Computed values

Crystal; Symmetry; Case; observed; Method; Volume [Å^3/atom]
SrSnO3; Cmcm, No. 63; uniaxial [100] strain of +1.6%; unstrained SrSnO3 (Pnma): volume 13.13 Å³/atom (diffraction); rigid-ion Morse (force field); 13
WIr4Al5; P4/mmm, No. 123; -; -; MACE-MPA-0 (machine-learned potential); 14